We ran r2SCAN+D3(BJ) on Al₂NP (R3m) and found that its theoretical band-gap energy is 0.00 eV. We ran RPBE on Mn2SSe (C222) (+3.38% shear strain between [001] and [100]) and found that its largest atomic spin magnetic moment is 4.210 μB. We ran PBE+U on Mg2Ta2VO8 (C2/c) and found that its lattice parameter a is 19.30 angstrom, its b lattice parameter is 6.020 angstrom, its c-axis lattice parameter is 5.217 angstrom and its cell angle beta (conventional cell) is 90.10 °. We ran LDA on Ni₂PtFe (Pmmm) and found that its lattice parameter a is 2.582 angstrom, its b lattice parameter is 3.474 angstrom, its c-axis lattice parameter is 5.174 angstrom, its theoretical density is 13.18 g/cm3, its nearest-neighbor distance averaged over all atoms is 2.462 angstrom and its d_min(Pt–first shell) is 2.570 angstrom. We ran PBE on Ga₃InN₃Sb (Pmm2) and found that its DOS within ~0.2 eV of E_F is 0.136 states/eV per atom. We ran PET-OMAD-S (machine-learned potential) on MgInGe (F-43m) (remark: without LO-TO splitting) and found that its highest-frequency Γ mode without LO–TO splitting is 173 cm^-1. In the lab, TaAgO3 (R3c) shows a volume of 12.10 Å³/atom (diffraction). When TaAgO₃ (Cmcm) is calculated with PBE, the volume is 17.8 Å^3/atom. Experimentally, H2 (P63/mmc) has a band gap of 14.5 eV (vacuum-ultraviolet absorption). We ran PBE0 on H (Cmce) and found that its theoretical lowest direct band-gap energy E_dir is 12.16 eV. We ran PBE on 4H-MnSrO₃ (-4.5% biaxial strain in the (0001) plane) (remark: not the ground state) and found that its net magnetic moment μ is 0.60 μB/atom. When SiO₂ (Ima2) (+1.5% biaxial strain in the (001) plane, other dimensions held) is calculated with PBEsol (remark: doubtful), the hole eff. mass (directional harmonic avg.) is 4.253 m_0. Measurements on SnMnCu2S4 (I-42m) find an ordered moment of 4.28 μB (single crystal, for Mn, 2 K, single-crystal neutron diffraction). We ran PBE+U on stannite-type SnMnCu₂S₄ and found that its largest atomic spin magnetic moment is 4.393 μB. When NbTaN₂ (P3̄m1) (-1.2% biaxial strain in the (0001) plane) is calculated with PBE, the out-of-plane strain normal to (0001) is 0.619 %. When Ga₅InN₆ (R3) (+1.6% biaxial strain in the (11-20) plane) is calculated with GFN1-xTB (tight binding), the elastic strain energy is 3.914 meV per atom and the average in-plane normal stress (+ tensile, − compressive) is 2.841 GPa. When MgSnO2 (P4mm) is calculated with rev-vdW-DF2, the volume is 18.0 Å^3/atom. We ran PBE on ZnMgO₂ (P4/mmm) (+2% biaxial strain in the (001) plane) and found that its static dielectric constant is 23.0. When CdHgPBr (Pmm2) (+1.5% uniaxial strain along [010]) is calculated with MACE-MPA-0 (machine-learned potential), the lowest optical-branch frequency at the BZ center (negative for an imaginary mode) is 47.30 cm^-1. We ran r2SCAN on VMgAsO₆ (Cm) (at 3 GPa) and found that its maximum distance from As to its first-shell neighbors is 1.903 angstrom and its relative change in volume ΔV/V_0 is -12.73 %. When TiHfS₄ (Cmmm) is calculated with r2SCAN, the theoretical density is 4.655 g/cm3, the nearest-neighbor distance averaged over all atoms is 2.440 angstrom, the lattice parameter a is 8.385 angstrom, the b lattice parameter is 8.448 angstrom, the c-axis lattice parameter is 3.572 angstrom and the ⟨d⟩ from the S site to its 3 NNs is 2.475 angstrom. When SnCuAu₂ (P4mm) is calculated with PET-MAD-S 1.6 (machine-learned potential), the bulk modulus B is 97 GPa. We ran rVV10 on Ga4S3Te3 (C2/m) and found that its formation energy is -0.32 eV atom⁻¹. We ran PBE+D3(BJ) on ZrCl₄ (P2/c) (-0.75% biaxial strain in the (010) plane) and found that its static dielectric constant is 6.1. When Zn₂CdS₃ (P3m1) (+1.6% biaxial strain in the (0001) plane) is calculated with PBEsol, the m_e* is 0.15 m_0. We ran PBEsol on Ga₃PbCo₃Mn (R3) and found that its largest atomic spin magnetic moment is 3.014 μB. We ran HSE06 on PbSi₅N₈ (F4̄3m) and found that its theoretical band-gap energy is 3.71 eV. When Al₅Nb (P6₃22) (-1.6% uniaxial strain along [0001]) is calculated with AM05, the elastic strain energy is 1.669 meV per atom and the uniaxial tensile stress (negative in compression) is -2.436 GPa. When NbLuPb₂O₆ (Fm3̄m) is calculated with PBE+rVV10L (remark: doubtful: it includes the strain energy of another functional's geometry), the formation energy is -2.39 eV atom⁻¹. When Cd₃PAs (P3m1) (at 2 GPa) is calculated with revPBE+D3(BJ), the volume is 20.8 Å^3/atom. We ran MACE-MPA-0 (machine-learned potential) on Ni₅MnPtFe₇ (P4mm) and found that its formation energy is -0.03 eV atom⁻¹. We ran CHGNet 0.3.0 (machine-learned potential) on Co₃O₄ (Fd3̄m) and found that its lowest optical-branch frequency at the BZ center (negative for an imaginary mode) is 121.1 cm^-1. When B3NAsSb (P3m1) is calculated with PBE, the formation energy is 0.52 eV atom⁻¹. When SnZnO₂ (P4mm) is calculated with vdW-DF-cx, the hole eff. mass (directional harmonic avg.) is 1.190 m_0, the elastic constant C11 is 84.14 GPa, the elastic constant C12 is 79.41 GPa, the elastic constant C13 is 2.66 GPa and the elastic constant C33 is 7.70 GPa. We ran r2SCAN on Au₂O (Pn3̄m) and found that its theoretical density is 12.85 g/cm3, its nearest-neighbor distance averaged over all atoms is 2.049 angstrom, its lattice parameter a is 4.732 angstrom and its ⟨d⟩ from the Au site to its 2 NNs is 2.049 angstrom.